Crystal  Symmetry  System  Method  Average volume per atom [Å³/atom]  experiment
LaScSn  I4/mmm, no. 139  -  PET-OMAD-S (machine-learned potential)  28.4  -
ordered Ge0.625Si0.375  P3m1, no. 156  +3.6% uniaxial strain along [1-100]  PET-MAD-S 1.6 (machine-learned potential)  22.2  -
Ni3Fe  Fm-3m  -  DFT-PBE  11.2  Ni3Fe (Pm-3m): volume = 11.14 Å³/atom (diffraction)
Ca2SrTi3O9  Cmmm  at 4 GPa  DFT (LDA)  11.0  -
MoSeS  C2/m  -2% biaxial strain in the (100) plane  PBE+D3(BJ)  18.0  -
zinc telluride (ZnTe)  P6_3mc, no. 186  -  bond-order (force field)  27.4  ZnTe (F-43m): volume = 28.08 Å³/atom (diffraction)
NbMoCo  Ima2, no. 46  -  PET-OMat-S (machine-learned potential)  14.8  -
ZrGeSi2O8  Imm2  -  rigid-ion Morse (force field)  9.8  -
Ta  Im-3m  -  DFT-PBE  18.3  volume = 18.01 Å³/atom (diffraction)
scandium oxysulfide (Sc2O2S)  P6_3/mmc, no. 194  +1% uniaxial strain along [1-100]  PET-OMAD-S (machine-learned potential)  13.3  unstrained Sc2O2S (P63/mmc): volume = 13.43 Å³/atom (diffraction)
Ga3Al3N4P2  Cm, no. 8  -3.6% biaxial strain in the (001) plane  DFT-PBEsol  12.9  -
Mo3Fe3Sn2  Amm2, no. 38  +2.4% uniaxial strain along [001]  DFT-PBEsol  15.3  -
rock-salt titanium nitride  -  -  DFT-PBEsol  9.3  volume = 9.49 Å³/atom (diffraction)
HfZrSe4  I-4m2  -  MACE-MPA-0 (machine-learned potential)  27.5  -
Ga6AsN5  P31m, no. 157  -0.8% biaxial strain in the (0001) plane  GFN1-xTB (tight binding)  14.2  -
SrTaRu2Si2  P4mm, no. 99  -  DFT-PBE  20.2  -